SrZrAu2 (P4/mmm) / LDA / volume: 22.2 Å³ per atom
Al1 Pt3 (Pm-3m), (001) in-plane biaxial strain of -3.6% / PBEsol / lowest optical phonon at the zone centre (negative if imaginary): 101.2 cm⁻¹
As2 Ga2 In2 P1 Sb1 (Pm) / r²SCAN (remark: doubtful: the gap is so narrow that the bands may be inverted) / hole mass (harmonic mean over directions): 0.058 m_e
cubic BaZrO3, +4.5% shear, axes [110] and [001] / LDA (remark: without LO-TO splitting) / top optical phonon: 544 cm⁻¹ [measured: unstrained BaZrO3 (cubic perovskite, Pm-3m): highest zone-centre phonon 516 cm⁻¹ (single crystal, infrared reflectivity with Kramers-Kronig analysis)]
NiAs-type AlAs (P63/mmc) / PET-OMat-S (machine-learned potential) / lowest optical phonon at the zone centre (negative if imaginary): 140.0 cm⁻¹
Bi1 Te2 Tl1 (R3m) / mTASK / calculated band gap: 1.38 eV
Ga3Al2P2Sb3 (R3m), +4.5% shear strain between [11-20] and [1-100] / PET-OMat-S (machine-learned potential) / lowest optical phonon at the zone centre (negative if imaginary): 33.66 cm⁻¹
Y6Co4NiPd (I4/mmm) / PBEsol / net moment: 0.16 μB per atom
N2 S1 Ti2 (I4/mmm), fixed Hf2N2S cell / WC / lowest optical phonon at the zone centre (negative if imaginary): -148.4 cm⁻¹
Cs4 Cu1 O2 Rb1 Se1 (P4/mmm) / PBEsol (remark: doubtful) / mean electronic relative permittivity: 3.686 / long-wavelength refractive index (mean over directions): 1.920
Lu4SnC2Sb (P-6m2), on the lattice of Sc4SnC2Sb / r²SCAN (remark: without LO-TO splitting) / top optical phonon: 571 cm⁻¹
BaTa2O6 (P-31m) / BLYP / volume: 16.3 Å³ per atom
Ba1 Rh1 Zn2 (R-3m) / PBEsol / resistivity times mean free path, ρλ (in the basal plane): 12.46 10⁻¹⁶ Ω m² / resistivity times mean free path, ρλ (along c): 46.64 10⁻¹⁶ Ω m² / Poisson's ratio (Hill average): 0.379 / longitudinal speed of sound in a polycrystal: 3.486 km/s / transverse speed of sound in a polycrystal: 1.540 km/s / elastic Debye temperature: 182.8 K
Ga1 Na1 S2 (P-3m1) / evGW0@r²SCAN / calculated band gap: 3.12 eV
Cd1 S1 (R3m) / r²SCAN / calculated smallest direct gap: 1.570 eV [measured: Cd1 S1 (wurtzite, P63mc): band gap 2.5 eV (bulk)]
4H-ZnS (P63mc), -1% uniaxial strain along [11-20] / r²SCAN / energy relative to the unstrained cell: 0.603 meV/atom / uniaxial stress, positive in tension: -0.986 GPa
Ga1 K1 Te2 (I-42d) / PBEsol (remark: without LO-TO splitting) / top optical phonon: 217 cm⁻¹
Al6 Cu1 Pt1 (P4/mmm) / MS2 / calculated band gap: 0.00 eV
Al1 Se1 Te3 Tl1 Zn1 (P1) / vdW-DF2 / lowest optical phonon at the zone centre (negative if imaginary): 44.38 cm⁻¹
Ag2 Cd1 Se4 Si1 (I-42m), uniaxially strained by +0.5% along [001] / B3LYP+SOC / calculated smallest direct gap: 1.481 eV / energy relative to the unstrained cell: 0.074 meV/atom / uniaxial stress, positive in tension: 0.169 GPa
Ag1 In1 Zn1 (P-6m2) / r²SCAN / lowest optical phonon at the zone centre (negative if imaginary): 25.16 cm⁻¹
Au1 P2 Zr6 (P-62m) / PBEsol / bulk modulus: 141 GPa
I2 Nb1 Se2 (C2/m) / r²SCAN+D3(BJ) / lowest optical phonon at the zone centre (negative if imaginary): 49.78 cm⁻¹
Ag1 Cu1 In1 (I4mm) / optB88-vdW / density of states within about 0.2 eV of the Fermi level: 0.269 states/eV per atom / mean Fermi velocity: 11.79 10⁵ m/s
Ba1 O4 W1 (I41/amd) / r²SCAN (remark: doubtful: two programs disagree under PBEsol) / mean linear thermal expansion coefficient at 300 K: 3.738 10⁻⁶/K [measured: Ba1 O4 W1 (scheelite, I41/a): linear thermal expansion coefficient 18.35 10⁻⁶/K (along c, 303 K, X-ray powder diffraction)]
Fr4Na4Te3Se (I4mm), +2% uniaxial strain along [110] / PBEsol / lowest optical phonon at the zone centre (negative if imaginary): 27.01 cm⁻¹
HfZr2B2 (C2/m) / vdW-DF3-opt1 / volume: 16.6 Å³ per atom
Ag1 Ni4 (R-3m) / PBEsol (remark: without LO-TO splitting) / top optical phonon: 295 cm⁻¹
Ta3GaC (Cmcm) / HSE06 / calculated band gap: 0.00 eV
YTaAs (I4/mmm), +0.75% biaxial strain in the (001) plane / r²SCAN / lattice constant a: 4.022 Å / lattice constant c: 15.29 Å / density: 9.261 g/cm³ / mean distance to the nearest neighbour: 2.841 Å / shortest distance from Y to its first shell of neighbours: 2.934 Å / longest distance from Y to its first shell of neighbours: 3.042 Å
Br2 Sr2 Te1 (R-3m), uniaxial [0001] strain of +2.25%, laterally clamped / LDA (remark: without LO-TO splitting) / top optical phonon: 162 cm⁻¹
C1 Si3 (Cmcm) / PBEsol / calculated band gap: 0.00 eV